Simulation summary

Formula, Symmetry, System, Method, Atomic volume [Å^3/atom], expt.
Mn0.5Zr0.5Pt3, Pm-3m, random alloy, r2SCAN meta-GGA, 15.7, -
Si0.967Ta0.033C, F-43m, random alloy, r2SCAN meta-GGA, 10.4, -
TixV1−xO2 (x = 0.938), Pbca, chemically disordered alloy, r2SCAN meta-GGA, 10.7, -
Sc0.75V0.25Ni2Sn, Fm-3m, random alloy, r2SCAN meta-GGA, 14.7, -
Hf1.25Ti3.75Si4, P41212, chemically disordered alloy, r2SCAN meta-GGA, 15.8, -
MnNb3S6, P6322, -, r2SCAN meta-GGA, 18.4, -
cinnabar (HgS), P3221, -, r2SCAN+rVV10, 23.8, volume = 23.55 Å³/atom (diffraction)
Cd2GeCl6, P-31m, -, r2SCAN+rVV10, 25.0, -
ZnTixGe1−xO3 (x = 0.625), R-3, chemically disordered alloy, r2SCAN meta-GGA, 10.1, -
Gd2Si0.25Ge0.75O5, P21/c, chemically disordered alloy, r2SCAN meta-GGA, 13.5, -
Zr0.952Mo0.048S2, P-3m1, random alloy, r2SCAN+rVV10, 22.7, -
sulvanite-type copper tantalum telluride, -, -, r2SCAN+rVV10, 25.7, -
Cu2Cd0.75Mn0.25GeS4, Pmn21, chemically disordered alloy, r2SCAN meta-GGA, 19.6, -
La2CdCl8, C2/m, -, r2SCAN+rVV10, 26.6, -
Ta2PdTe7, C2/m, -, r2SCAN+rVV10, 27.7, -
wurtzite indium monophosphide, P63mc, -, r2SCAN+rVV10, 25.5, InP (F-43m): volume = 25.03 Å³/atom (diffraction)
La0.75Y0.25NbO4, C2/c, random alloy, r2SCAN meta-GGA, 13.6, -
Mg2Pt5Ga, Pbam, -, r2SCAN meta-GGA, 15.0, -
BiInS2, C2/c, -, r2SCAN+rVV10, 25.0, -
Ta2PdSe5, Cmcm, -, r2SCAN+rVV10, 23.0, -
VS, Cmcm, -, r2SCAN meta-GGA, 15.7, VS (P63/mmc): volume = 14.21 Å³/atom (diffraction)
AgGa(Te1−xSx)2 (x = 0.25), I-42d, chemically disordered alloy, r2SCAN+rVV10, 27.6, -
SixIr1−xC (x = 0.733), F-43m, chemically disordered alloy, r2SCAN meta-GGA, 10.9, -
Mg2NiO3, C2/m, -, r2SCAN+U, 9.2, -